delafossite AgInO2 (R-3m) / DFT-PBEsol / volume 14.6 Å³ per atom [experiment: volume 14.63 Å³/atom (diffraction)]